DFT results

| Formula | Symmetry | Method | Result | lab value |
|---|---|---|---|---|
| C12H24N6O6S4 | P-1 | HSE06 | calculated minimum direct band gap 4.40 eV; calculated electronic band gap Eg with SOC included 4.40 eV | - |
| C9H6FNO2 | P21/c | HSE06 | calculated minimum direct band gap 4.08 eV; calculated electronic band gap Eg with SOC included 3.98 eV | - |
| C26H28Cl2CuN4O8 | P-1 | HSE06 | calculated minimum direct band gap 3.66 eV | - |
| NaCrSeS | R3m | HSE06 | calculated minimum direct band gap 2.39 eV | - |
| Cs4Au2BiAs | Amm2 | HSE06 | calculated minimum direct band gap 1.68 eV; calculated electronic band gap Eg with SOC included 1.41 eV; calculated minimum vertical band gap in the presence of SOC 1.57 eV | - |
| NbON | P21/m | HSE06 | calculated minimum direct band gap 2.66 eV; calculated electronic band gap Eg with SOC included 2.44 eV | NbON (P21/c): optical gap = 2.1 eV (at an unstated temperature, on a film) |
| Fr2TlAs | Amm2 | HSE06 | calculated minimum direct band gap 0.51 eV; calculated electronic band gap Eg with SOC included 0.38 eV; calculated minimum vertical band gap in the presence of SOC 0.38 eV | - |
| C2PN3Cl4 | Cmcm | HSE06 | calculated minimum direct band gap 4.81 eV; calculated electronic band gap Eg with SOC included 4.79 eV | - |